formula; space group; functional; remark; heat of formation [eV atom⁻¹]; measured
ScPd6Ga2; C2/m; HSE06; doubtful: it includes the strain energy of another functional's geometry; -0.84; -
ScPtNiGa; P-6m2; r2SCAN; -; -0.85; -
Mg3PdAl; Pmmn; HSE06; doubtful: it includes the strain energy of another functional's geometry; -0.40; -
Si2Te3; P-31m; r2SCAN+rVV10; -; 0.01; Si2Te3 (P-31c): formation enthalpy -18.3 kcal/mol (mass spectrometry of vapour)
ordered In1.5Ga0.5NAs; Cm; r2SCAN; -; -0.15; -
ordered CuIn0.5Ga2.5P2S2; I-42m; PET-OMAD-S (machine-learned potential); -; -0.47; -
AlGa2N3; Cmc21; MACE-MPA-0 (machine-learned potential); -; -0.85; -
LiSb3O4Cl2; Amm2; SevenNet-0 (machine-learned potential); -; -1.44; -
Zn2HgBiI3; Pm; LDA; doubtful: it includes the strain energy of another functional's geometry; -0.42; -
B4CO4; I-4; LDA; doubtful: it includes the strain energy of another functional's geometry; -2.05; -
Zr3Zn4In2; C2/m; r2SCAN+D3(BJ)-ATM; -; -0.37; -
Au2Ag7; P-62m; HSE06; doubtful: it includes the strain energy of another functional's geometry; 0.00; -
Sb2TeSe2; C2/m; rev-vdW-DF2; -; -0.23; -
Rh4CuAl5; P4/mmm; r2SCAN+SOC; doubtful: it includes the strain energy of another functional's geometry; -0.98; -
cubic K2GeF6; -; LDA; doubtful: it includes the strain energy of another functional's geometry; -3.00; K2GeF6 (P-3m1): formation enthalpy -2603 kJ/mol (at 298 K, by solution calorimetry)
Co3AuSn2; P-3m1; r2SCAN+rVV10; doubtful: it includes the strain energy of another functional's geometry; 0.17; -
ordered CaSn0.5Si0.5O3; C2/m; r2SCAN; -; -2.68; -
Mg2ZnNiO4; Cmmm; r2SCAN; not the ground state; -2.16; -
BaAg4Sb2; P42/mnm; MACE-MPA-0 (machine-learned potential); -; -0.32; -
ordered Hf0.5Ti0.5O2; I41md; TM; -; -3.34; HfTiO4 (orthorhombic alpha-PbO2 type, disordered, Pbcn): formation enthalpy -2034 kJ/mol (powder, 298 K, oxide-melt solution calorimetry with tabulated oxide enthalpies)
SrPdAgAs2; P4/nmm; HSE06; doubtful: it includes the strain energy of another functional's geometry; -0.74; -
Ti4CoIr3Ge4; Pm; PBEsol; -; -0.74; -
Pd2AuCu2; Cmcm; r2SCAN; -; -0.14; -
ZrIBr2; Cmcm; rev-vdW-DF2; -; -1.54; -